Simulation summary

Compound, Symmetry, Case, experiment, Functional, Remark, Result
NbSe2, "P6_3/mmc, #194", "(0001) biaxial strain, ε = -3%", -, LAK, -, density of states within about 0.4 eV of the Fermi level 0.559 states/eV per atom
MnPd7, "I4/mmm, #139", -, -, GGA-PBEsol, -, density 11.50 g/cm³; mean distance to the nearest neighbour 2.729 Å; lattice constant a 5.458 Å; lattice constant c 7.755 Å; mean distance from the Pd site to its 12 nearest neighbours 2.733 Å
FeNb2S6, "Cm, #8", "ε_[010] = +1.6%, uniaxial", -, rVV10, doubtful, hole mass (harmonic mean over directions) 1.948 m_e
EuNiGa6, "P4/mmm, #123", -, -, HSE, without LO-TO splitting, top optical phonon 263 cm-1
B11 TiAg, -, "+1.6% uniaxial deformation along [110], cell otherwise fixed", -, DFT-LDA, -, density of states within about 0.2 eV of the Fermi level 0.501 states/eV per atom
Ti2Nb2Cr6CoNi, "P2/m, #10", -, -, r2SCAN+rVV10, -, density of states within about 0.4 eV of the Fermi level 1.182 states/eV per atom
PbHfO3, I4/m, -, PbHfO3 (Pbam): volume = 14.12 Å³/atom (diffraction), SevenNet-l3i5 (machine-learned potential), -, volume 17.8 Å³/atom
VPd7Ge2, "I4/mmm, #139", -, -, r²SCAN, -, theoretical band gap 0.00 eV